First-principles data

As measured, unstrained SiO2 (P42/mnm) has a highest zone-centre phonon of 966.2 cm⁻¹ (Raman). MACE-MPA-0 (machine-learned potential) predicts that high quartz (silica) (biaxially strained by -3% in the (10-10) plane) (remark: without LO-TO splitting) has a highest-frequency Γ mode without LO–TO splitting of 1208 1/cm.
PET-OMat-S (machine-learned potential) predicts that the indium gallium aluminum nitride InGaAlN3 in P3m1, No. 156 has a lowest zone-centre optic mode frequency (negative when imaginary) of 58.40 1/cm.
GLLB-SC gives ordered W0.5Mo0.5Te2 in P-6m2, No. 187 (biaxially strained by -1.6% in the (0001) plane) a theoretical smallest direct gap of 1.350 eV.
PBEsol predicts that In2PAs in P-4m2 (remark: without LO-TO splitting) has a highest-frequency Γ mode without LO–TO splitting of 293 1/cm.
PBEsol gives InSbNi2O6 in R3, No. 146 (biaxially strained by -2% in the (0001) plane) a theoretical smallest direct gap of 0.256 eV.
rev-vdW-DF2 gives the indium lead telluride InPbTe in R-3m, No. 166 (pressurized to 3 GPa) a V/N of 35 A^3/atom.
MS2 predicts that the tantalum sulfide Ta2S5 in Cmmm, No. 65 (remark: doubtful: it includes the strain energy of another functional's geometry) has an E_f of -0.6 eV/atom.
PBE predicts that Ta2CN in P4/nmm, No. 129 (biaxially strained by +1% in the (100) plane) has a theoretical band gap Eg of 0.0 eV.
SCAN predicts that AgAuBi2 intermetallic in Immm, No. 71 (using the AgInBi2 cell parameters) has a density of states within about 0.2 eV of the Fermi energy of 0.473 states/eV per atom and an average electron speed at the Fermi level of 7.854 10⁵ m/s.
Experiment gives unstrained SrRuO3 (orthorhombic, Pnma) a density of 6.484 g/cm³. PBE gives tetragonal perovskite SRO in I4/mcm, No. 140 (+3% [001] uniaxial strain) a lattice parameter a of 5.513 angstrom, a lattice parameter c of 8.274 angstrom, a density of 6.252 g/cm^3, a nearest-neighbor distance averaged over all atoms of 2.124 angstrom, a minimum distance from O to its nearest neighbors of 1.990 angstrom and a longest center-to-vertex distance in the O coordination polyhedron of 2.068 angstrom.
As measured, unstrained CsI (CsCl type, Pm-3m) has an electronic permittivity of 3 (infrared reflectivity oscillator fit). As measured, unstrained CsI (Pm-3m) has a refractive index of 1.79 (typical value). PBE+D3(BJ) gives rock-salt cesium iodide (biaxially strained by +2% in the (111) plane) a ⟨ε∞⟩ of 2.827, a mean long-wavelength refractive index of 1.681 and a refractive index difference ne − no of -0.010.
PET-MAD-S 1.6 (machine-learned potential) predicts that WIrO6 in P4/mmm (-1% biaxial strain in the (100) plane) has a V/N of 13 A^3/atom.
PBEsol gives a 2D form of GeSSe (isotropic in-plane strain of +3%) a nearest-neighbor distance averaged over all atoms of 2.498 angstrom, a thickness d from the bottommost to the topmost atom of 2.839 angstrom, a minimum distance from S to its nearest neighbors of 2.472 angstrom and a longest center-to-vertex distance in the S coordination polyhedron of 2.472 angstrom.
Measurements on unstrained NiFe (P4/mmm) find a volume of 11.49 Å³/atom (diffraction). BLYP predicts that L10 NiFe in P4/mmm (+3% biaxial strain in the (100) plane) has a V/N of 12 A^3/atom.
PBEsol predicts that MgZn3S4 in P3m1 has a G_Hill of 27.53 GPa, an E_VRH of 73.31 GPa, a single-crystal elastic constant C11 of 112.3 GPa, a single-crystal elastic constant C12 of 55.72 GPa and a single-crystal elastic constant C13 of 45.72 GPa.
PBE predicts that ordered ZnS0.5Te0.5 in P3m1, No. 156 has an E_f of -0.5 eV/atom.
PBEsol predicts that RuSi (ruthenium monosilicide) in Pm-3m, No. 221 (using the CoSi cell parameters) (remark: without LO-TO splitting) has a highest-frequency Γ mode without LO–TO splitting of 376 1/cm.
SevenNet-0 (machine-learned potential) predicts that FeCoGa2 intermetallic in Pmc21, No. 26 has a V/N of 13 A^3/atom.
LDA gives ordered In0.5Al0.5N in P3m1, No. 156 (biaxially strained by +0.75% in the (0001) plane) a lattice parameter a of 3.308 angstrom, a lattice parameter c of 5.388 angstrom, a density of 5.523 g/cm^3, a nearest-neighbor distance averaged over all atoms of 1.946 angstrom, a minimum distance from N to its nearest neighbors of 1.857 angstrom and a longest center-to-vertex distance in the N coordination polyhedron of 2.162 angstrom.
PBE predicts that CaSrSn2O6 in P4/mmm has a V/N of 14 A^3/atom.
PBE+D3 predicts that ordered Al0.5Ga0.5Sb in P4/mmm, No. 123 has a V/N of 24 A^3/atom.
TASK gives PbZrO3 in P4mm (-0.75% biaxial strain in the (001) plane) a theoretical band gap Eg of 3.6 eV.
PBE predicts that SmCr2Cu2Al in P6/mmm has a V/N of 17 A^3/atom.
r2SCAN+rVV10 gives LaLuTa2S8 in Cm an effective mass of electrons of 0.43 m0.